Calculated properties

## Al2Mo4WTa (R-3m), v_Al (q = 0) defect, 32-atom supercell, referenced to the pure elements
PET-MAD-S 1.6 (machine-learned potential) results
ΔE_f: 3.42 eV

## Zn4AgNi (C2/m), (100) surface, 4.3 Å thin film
DFT (r2SCAN) results
surface energy γ: 1.15 J/m2

## Al2Mo3W3 (R32), Ga_Al defect, on 1 of 8 sublattice sites
DFT (r2SCAN) results
energy of substitution: 0.36 eV

## Au2PtMg3 (P4/mmm), (110) surface, 6.7 Å thin film
DFT (r2SCAN) results
average nearest-neighbor distance ⟨d_NN⟩: 2.730 Å
film thickness (nucleus to nucleus): 4.654 Å
minimum nearest-neighbour distance: 2.604 Å

## La5CS4 (I4/m), (110) surface, 12.9 Å thin film
DFT-PBEsol results
average DOS within approximately ±0.2 eV of the Fermi level: 0.435 states/eV per atom

## CrW3V4 (P4/mmm), (110) surface, 10.7 Å thin film
r²SCAN+rVV10 results
average DOS within approximately ±0.2 eV of the Fermi level: 0.897 states/eV per atom

## Zn5BeS3Se3 (Cm)
hybrid DFT (HSE06) results
calculated largest energy gap near the Fermi level: 2.905 eV
calculated energy separation between the highest filled and lowest empty states: 2.905 eV

## SrMg11Pt (P-1), neutral Sr-on-Mg antisite (next to 8 Mg and 2 Pt), 26-atom cell
DFT-PBEsol results
average DOS within approximately ±0.4 eV of the Fermi level: 0.496 states/eV per atom

## YSbS3 (P2_1/m)
vdW-DF3-opt1 results
calculated bandgap: 0.78 eV

## GaAlO3 (Cm), Hg substituting for Ga (site 2 of 3), 1 in 9
PET-OMat-S (machine-learned potential) results
energy of substitution: 5.11 eV

## BiCuSeTe, atomically thin sheet
DFT-PBEsol results
VBM depth below vacuum: 4.95 eV

## Cr4Nb3TaB8 (Cm)
DFT (r2SCAN) results
average distance from Nb to its 7 nearest neighbors: 2.347 Å
average distance from Ta to its 7 nearest neighbors: 2.346 Å

## Pb3Zr5Sb (P6_3/mcm), In_Pb defect, on 1 of 12 sublattice sites
DFT (r2SCAN) results
average DOS within approximately ±0.4 eV of the Fermi level: 0.496 states/eV per atom

## Ga2ZrHf (I4_1md), (110) surface, 5.4 Å thin film
DFT (LDA) results
average DOS within approximately ±0.2 eV of the Fermi level: 0.799 states/eV per atom

## Lu3ScC2F4 (Cm)
DFT-PBEsol results
ΔH_f: -2.43 eV/atom

## Sr4FeSbO8 (Cmmm)
r²SCAN+rVV10 results
remark: not the ground state
maximum spin magnetic moment on a single atom: 4.032 μB

## Ni7Ru (Fm-3m), Pt_Ru defect, on 1 of 4 sublattice sites
MS1 results
remark: doubtful: it includes the strain energy of another functional's geometry
energy of substitution: -1.05 eV

## Ni2YGeP (I4mm)
DFT-PBEsol results
average DOS within approximately ±0.4 eV of the Fermi level: 0.516 states/eV per atom

## Zr4CoAg (P4/mmm)
DFT-PBEsol results
elastic stiffness c13: 98.58 GPa
elastic stiffness c33: 155.0 GPa
elastic stiffness c44: 56.77 GPa
maximum spin magnetic moment on a single atom: 0.605 μB
Poisson's ratio (Hill): 0.332
longitudinal sound speed in the polycrystalline material: 4.862 km/s

## Bi2CoTi4 (I4/mcm)
DFT-PBEsol results
a: 10.44 Å
c: 4.807 Å
theoretical density: 8.481 g/cc
average nearest-neighbor distance ⟨d_NN⟩: 2.594 Å
minimum nearest-neighbour distance: 2.403 Å
experiment: a = 10.506 Å (X-ray diffraction)

## K2CdSn (Cmcm), neutral Cd interstitial, 32-atom cell, from the pure elements
r²SCAN+D3(BJ)-ATM results
remark: doubtful: it includes the strain energy of another functional's geometry
ΔE_f: 1.12 eV

## Bi2Au3Na2Rb (R-3m), v_Na (q = 0) defect, 32-atom supercell, referenced to the pure elements
DFT (r2SCAN) results
remark: doubtful
ΔE_f: 1.25 eV

## AgInSe2 (R3m), (11-20) surface, 8.6 Å film
r²SCAN+D3(BJ) results
surface energy γ: 0.33 J/m2

## Ti2MoC2Si (P-6m2)
DFT (r2SCAN) results
a: 3.073 Å
c: 17.44 Å